Simulation summary

Compound; Space group; Case; Method; Volume [Å³ per atom]; experiment
sulfur; P42/mnm, no. 136; under 4 GPa pressure; r2SCAN+D3(BJ); 20; S (Fddd) at ambient pressure: volume = 25.78 Å³/atom (diffraction)
ZnPt2Fe; Pmmm, no. 47; ferromagnetic alignment; AM05; 14; -
Ga3PBi2; P4/mmm, no. 123; -; PET-MAD-S 1.6 (machine-learned potential); 23; -
K2PdF3Cl; Amm2; -; r2SCAN; 20; -